[r²SCAN+rVV10] tetragonal YSc2InAs (space group P4/mmm): average volume per atom = 26.6 A^3/atom
[rigid-ion Morse (force field)] tetragonal Sr2Sc2O5 (space group P4/mmm), -2.25% biaxial strain parallel to (100): average volume per atom = 14.5 A^3/atom
[DFT-PBEsol] tetragonal HgPbSe2 (space group P-4m2): average volume per atom = 33.7 A^3/atom
[DFT-r2SCAN] In2F3 (space group C2/m), +1.5% biaxial strain in the (001) plane: average volume per atom = 18.3 A^3/atom
[DFT (LDA)] tetragonal CsCdCl2Br (space group P4/mmm): average volume per atom = 28.2 A^3/atom
[DFT-r2SCAN] trigonal Sr2In6Cd (space group P-3m1): average volume per atom = 28.0 A^3/atom
[rVV10] trigonal Sn4SSe6Te (space group P3m1), under uniaxial strain of +1.5% in the [11-20] direction: average volume per atom = 27.4 A^3/atom
[DFT-r2SCAN] tetragonal ZnH2 (space group P4_2/mnm): average volume per atom = 8.5 A^3/atom
[r²SCAN+D3(BJ)] gray As (space group R-3m), +2.4% biaxial strain parallel to (0001): average volume per atom = 21.8 A^3/atom; vs measured: unstrained As (R-3m): volume 21.53 Å³/atom (diffraction)
[DFT-PBEsol] monoclinic Co2Ag2Ir3 (space group Cm), +0.8% biaxial strain parallel to (001): average volume per atom = 13.9 A^3/atom
[vdW-DF] rhombohedral Cu3NbSe3Te (space group R3m): average volume per atom = 26.8 A^3/atom
[PET-MAD-S 1.6+D3(BJ) (machine-learned potential)] cubic Kr (space group Im-3m), at 4 GPa: average volume per atom = 32.1 A^3/atom
[DFT-PBEsol] tetragonal Ni8Ag (space group I4/mmm): average volume per atom = 11.1 A^3/atom
[DFT-PBEsol] tetragonal CaGe4O4 (space group I4_1/amd): average volume per atom = 22.4 A^3/atom
[DFT-r2SCAN] tetragonal WV4 (space group I4/m): average volume per atom = 13.8 A^3/atom
[DFT-r2SCAN] rhombohedral KNdO2 (space group R-3m), +1% biaxial strain parallel to (10-10): average volume per atom = 17.8 A^3/atom
[DFT-r2SCAN] orthorhombic TaNbV2Cr2 (space group Imm2): average volume per atom = 14.3 A^3/atom
[MACE-MPA-0 (machine-learned potential)] Ta4MoRuC2N4 (space group Cm), +0.5% biaxial strain in the (001) plane (remark: doubtful: it relaxed to a cell whose proportions differ from the given one's by over 8%): average volume per atom = 11.3 A^3/atom
[PET-OMat-S (machine-learned potential)] Cs4Pb4I3Cl9 (space group Pm), +3% biaxial strain in the (100) plane: average volume per atom = 40.3 A^3/atom
[DFT-PBEsol] HfCoSi (space group Pnma), +2% biaxial strain in the (010) plane: average volume per atom = 14.3 A^3/atom
[PBEsol+SOC] stannite-type Cu2HgGeS4: average volume per atom = 19.4 A^3/atom; vs measured: volume 19.84 Å³/atom (diffraction)
[MACE-MPA-0 (machine-learned potential)] orthorhombic Ba3ZrTi2O9 (space group Pmm2), +1% biaxial strain parallel to (010): average volume per atom = 14.4 A^3/atom
[MACE-MPA-0 (machine-learned potential)] tetragonal Ti2InAl (space group P4/mmm): average volume per atom = 17.5 A^3/atom
[DFT-r2SCAN] tetragonal HfMn2P2 (space group I4/mmm): average volume per atom = 12.8 A^3/atom